CsZnInAs2 (space group Pnma) was studied in HSE06+D3, where its calculated band gap equals 0.8 eV. Within G₀W₀@r²SCAN, Cd2Hf(CN2)N2 (space group P-3m1) is found to have an onset of fast impact ionization (II) by conduction electrons in one-shot GW of 6 eV, a calculated G0W0 band gap used for the impact ionization rates of 1.36 eV, a hole energy at the onset of rapid impact ionization from G₀W₀ of 7.1 eV and a G_0W_0 lifetime τ$_e$ at E − E$_{CBM}$ = 15 eV of 0.80 fs. Within r2SCAN, Ti$_2$InN (space group P6$_3$/mmc) is found to have a bulk modulus K of 150 GPa. YSe$_2$S (space group Cmcm) was studied in r²SCAN+rVV10, where its plasma frequency along the b axis equals 0.31 eV, its Drude plasma frequency for E ∥ c equals 8.73 eV and its max. eigenvalue of the ω$_p$ tensor equals 8.73 eV. CrSnRuO$_6$ (space group P4$_2$nm) was studied in r²SCAN+U, where its G-modulus equals 96 GPa and its elastic modulus (E) equals 251 GPa. Cs$_2$MnAl(CN)$_6$ (space group Fm$\bar{3}$m) was studied in r²SCAN+rVV10, where its ΔE$_f$ equals -0.5 eV atom⁻¹. Within phonons alone in r²SCAN, at 300 K, KCu$_2$Te$_2$ (space group I4/mmm) is found to have an electron MFP at 300 K from r²SCAN of 8.4 nm. Within PBEsol, Ni$_5$CoS$_4$ (space group C2) is found to have an atomic volume of 13 Å3/atom. Within PBEsol, MgIr$_2$P$_2$ (space group P3$_2$21) is found to have a ΔE$_f$ of -0.5 eV atom⁻¹. Na2ZnB6 (space group P4/mmm, No. 123) was studied in r2SCAN, where its atomic volume equals 13 Å3/atom. As measured, Y2WO6 (P212121) has a volume of 12.98 Å³/atom (diffraction). yttrium oxytungstate (space group P321) was studied in HSE06, where its atomic volume equals 13 Å3/atom. NiNbSbO$_6$ (space group P$\bar{4}$2$_1$m) was studied in HSE06, on the structure from r²SCAN+U, of the electrons alone, at long wavelengths, where its n equals 2.179 and its double refraction equals 0.095. Within Boltzmann equation in r²SCAN+rVV10, Cs2HgSnTe4 (space group Fddd, No. 70) (temperature: 300) is found to have an isotropically averaged lattice contribution to the thermal conductivity at 300 K (vdW-corrected r2SCAN) of 0.26 W/mK, a lattice thermal conductivity along the least conductive direction at 300 K (BTE, r2SCAN) of 0.20 W/mK, a max/min LTC anisotropy at 300 K (DFT-r2SCAN + BTE) of 1.56, an average frequency-normalised phonon linewidth at 300 K (Boltzmann transport, r2SCAN) of 7.10 % and a wave-like tunneling fraction of the lattice thermal conductivity at 300 K from the Boltzmann transport equation with r2SCAN of 34.00 %. a (110)-oriented ScSbTe surface (space group P4/nmm) was studied in r²SCAN+rVV10, where its specific surface energy equals 0.6 J m-2. HfMo$_6$S$_8$ (space group R$\bar{3}$) was studied in an independent-particle absorption spectrum (r²SCAN, shifted to HSE06's gap), where its long-wavelength birefringence in the independent-particle approximation equals 0.524, its polarization-dependent absorption edge shift equals 0.00 eV, its n(0) (IPA) equals 4.49, its high-frequency dielectric constant ε$_∞$ in the independent-particle approximation equals 20.12, its photovoltaic efficiency limit for an absorber thickness of 100 nm equals 25.9 % and its calculated blueshift of the optical absorption onset from the electronic band gap equals 0.10 eV. Within r²SCAN+rVV10, TlAgBi$_2$SnSe$_5$ (space group R3m) is found to have a ΔE$_f$ of -0.4 eV atom⁻¹. Within r²SCAN+rVV10, Zr$_3$C$_2$Te (space group P6$_3$/mmc) is found to have a ΔE$_f$ of -1.1 eV atom⁻¹. As measured, InPS4 (I-4) has a band gap of 3.44 eV. Within LDA, InPS4 (space group I-4) is found to have a calculated E$_g$ (direct) of 2.31 eV. Ba$_2$RuO$_5$ (space group I4mm) was studied in r2SCAN, where its atomic volume equals 17 Å3/atom. Ca$_2$YN$_2$ (space group R$\bar{3}$m) was studied in r²SCAN+rVV10, where its bulk modulus K equals 58 GPa. Within r2SCAN, Ca4BiSb3 (space group Pm-3m) is found to have a mass density of 4.60 g/cm3, a signed distance to the hull of all other phases (positive above) of 305 meV atom⁻¹, a cohesive energy per atom of 3.04 eV atom⁻¹ and a Fermi-level density of states of 1.41 per eV per atom. Zn$_3$BeSe$_4$ (space group P$\bar{4}$3m) was studied in r2SCAN, where its largest eigenvalue of κ$_{lat}$ (r2SCAN, phonon BTE, T = 300 K) equals 15.97 W/mK. Zr2MoCo2 (space group Immm) was studied in r2SCAN, where its mass density equals 8.03 g/cm3, its signed distance to the hull of all other phases (positive above) equals 169 meV atom⁻¹, its cohesive energy per atom equals 5.38 eV atom⁻¹ and its Fermi-level density of states equals 1.17 per eV per atom. Within HSE06, Ag2NiGa2Te5 (space group Cm) is found to have a mass density of 5.89 g/cm3 and a signed distance to the hull of all other phases (positive above) of 61 meV atom⁻¹.